DFT results

According to DFT-r2SCAN, IrCo (R-3m, #166) has a largest atomic magnetic moment of 2.01 μ_B, a magnetization of 0.00 T, a spin polarization ratio at the Fermi energy (absolute value) of 0.00 % and a ferromagnetic stabilization energy relative to the lowest competing magnetic order of -12.4 meV per magnetic atom.
At the DFT-r2SCAN level, Nb2N3 (Immm, #71) shows a density ρ of 6.28 g/cm³, a signed distance to the hull of all other phases (positive above) of 28 meV per atom, a cohesive energy (E_coh) of 6.56 eV atom⁻¹ and a N(E_F) of 0.26 per eV per atom.
At the DFT-r2SCAN level, GaNi2Ta3 (C2/m, #12) shows a formation energy of -0.20 eV atom⁻¹.
At the DFT-r2SCAN level, ScRu2Ge2 (I4/mmm) shows a formation energy of -0.54 eV atom⁻¹.
According to r²SCAN+rVV10, Sn2La2O5 (P-1, #2) has a volume per atom of 18.3 Å^3/atom.
According to r²SCAN+rVV10, RhOSe (Iba2, #45) has a volume per atom of 14.2 Å^3/atom.
At the r²SCAN+rVV10 level, Co2BiYSe5 (P21/m, #11) shows a formation energy of -0.79 eV atom⁻¹.
According to r²SCAN+rVV10, WHgI6 (P-1, #2) has a density ρ of 5.99 g/cm³, a signed distance to the hull of all other phases (positive above) of 31 meV per atom and a cohesive energy (E_coh) of 2.41 eV atom⁻¹.
At the r²SCAN+rVV10 level, Be4P2Te (P42/nmc, #137) shows an incompressibility of 83 GPa.
At the DFT-r2SCAN level, Zr7B3 (R-3m, #166) shows a magnetization M of 0.00 μB per atom.
At the the learned potential PET-MAD, at its own relaxed structure and not DFT's level, Zn2SiO4 (P21/c) shows a volume after relaxation with a machine learning potential of 12.24 Å^3/atom, an E_f (MLIP energies, MLIP-relaxed geometries) of -2.229 eV atom⁻¹ and a ML-potential decomposition energy (negative if stable, all structures relaxed with the same potential) of 48 meV per atom. Experimentally, Zn2SiO4 (R-3) has a volume of 12.46 Å³/atom (diffraction) and a formation enthalpy of -1636.7 kJ/mol, or -2.4233 eV/atom (298 K).
At the DFT-r2SCAN level, Zr8MnRu3O2 (R-3m) shows an incompressibility of 165 GPa.
According to DFT-r2SCAN, Cs3SI (Pnma) has a volume per atom of 50.2 Å^3/atom.
According to r²SCAN+rVV10, CoIr2S5 (C2/c) has a largest atomic magnetic moment of 0.81 μ_B, a magnetization of 0.09 T, a spin polarization ratio at the Fermi energy (absolute value) of 96 % and a ferromagnetic stabilization energy relative to the lowest competing magnetic order of 22 meV per magnetic atom.
At the r²SCAN+U level, WMn3O6 (Pc, #7) shows a theoretical minimum direct band gap of 1.92 eV.
At the DFT-r2SCAN level, ScSi (P-62m) shows a magnetization M of 0.00 μB per atom.
At the DFT-r2SCAN level, the (010) facet of Zn2CuRu (Cmcm, #63) shows a work function Φ of 4.67 eV.
According to r²SCAN+U, NaMn6O8(PO4) (I41/acd) has a density ρ of 4.55 g/cm³ and a signed distance to the hull of all other phases (positive above) of 6 meV per atom.
At the DFT-r2SCAN level, Zr5O3 (P21) shows a density ρ of 6.76 g/cm³, a signed distance to the hull of all other phases (positive above) of 35 meV per atom, a cohesive energy (E_coh) of 6.80 eV atom⁻¹ and a N(E_F) of 0.25 per eV per atom.
According to DFT-r2SCAN, TiSc4N5 (I4/mmm, #139) has a shear elastic modulus of 178 GPa and an elastic modulus (E) of 422 GPa.
According to DFT-r2SCAN, Cu3VP2 (P21, #4) has a volume per atom of 12.8 Å^3/atom.
At the DFT-r2SCAN level, VCuSi (P63/mmc) shows a magnetization M of 0.00 μB per atom.
At the r²SCAN, quasi-harmonic to first order level, TiScN2 (R-3m, #166) shows a r²SCAN orientation-averaged coefficient of linear thermal expansion at 300 K of 7.4 10⁻⁶/K, a linear thermal expansivity α averaged from 300 K to 1000 K using the r2SCAN meta-GGA of 9.0 10⁻⁶/K, a r2SCAN-calculated mean Grüneisen constant at 300 K of 1.82 and an α_V B_T (300 K, r²SCAN) of 5.45 MPa/K.
At the r²SCAN+rVV10 level, ThZr2Se3S3 (P31m) shows a density ρ of 5.33 g/cm³, a signed distance to the hull of all other phases (positive above) of 102 meV per atom and a cohesive energy (E_coh) of 5.71 eV atom⁻¹.